## Ti2NbN3 (space group Immm), +1.5% biaxial strain in the (001) plane
PBEsol results
mean atomic volume: 9.9 A^3/atom

## WMo3S8 (space group Imm2), +1.5% biaxial strain in the (010) plane
PBE+D3(BJ) results
mean atomic volume: 17.7 A^3/atom

## hafnium niobium nitride Hf$_4$NbN$_5$ (space group I4/mmm, #139)
PBEsol results
mean atomic volume: 11.2 A^3/atom

## potassium chromium selenide KCrSe$_2$ (space group R-3m, #166), +0.5% biaxial strain in the (0001) plane
PBE results
mean atomic volume: 24.1 A^3/atom

## barium tin titanium oxide Ba$_3$SnTi$_2$O$_9$ (space group P4/mmm, #123), -0.5% biaxial strain in the (100) plane
PBE results
mean atomic volume: 13.4 A^3/atom

## palladium vanadium silicide PdVSi$_2$ (space group Pmc2$_1$, #26)
PET-OMat-S (machine-learned potential) results
mean atomic volume: 14.4 A^3/atom

## fluorite CaF$_2$, at 2.5 GPa
PET-OMat-S (machine-learned potential) results
mean atomic volume: 13.6 A^3/atom
experimental value: CaF2 (Fm-3m) at ambient pressure: volume = 13.59 Å³/atom (diffraction)

## lutetium tantalum oxide LuTaO$_4$ (space group Cmmm, #65)
SevenNet-0 (machine-learned potential) results
mean atomic volume: 13.0 A^3/atom
experimental value: LuTaO4 (P2/c): volume = 11.92 Å³/atom (diffraction)

## VTiSi2 (space group Cmmm)
vdW-DF-cx results
mean atomic volume: 13.6 A^3/atom

## Sr$_3$Ge$_2$As$_4$ (space group P2$_1$/c, #14), +2% biaxial strain in the (001) plane
PET-MAD-S 1.6 (machine-learned potential) results
mean atomic volume: 28.2 A^3/atom
experimental value: unstrained Sr3Ge2As4 (P21/c): volume = 27.21 Å³/atom (diffraction)

## ordered W$_{0.5}$Mo$_{0.5}$O$_3$ (space group Imma, #74), +0.5% uniaxial strain along [010]
r²SCAN results
mean atomic volume: 14.1 A^3/atom

## GeZnO$_2$ (space group P3m1, #156)
PBEsol results
remark: doubtful
mean atomic volume: 14.3 A^3/atom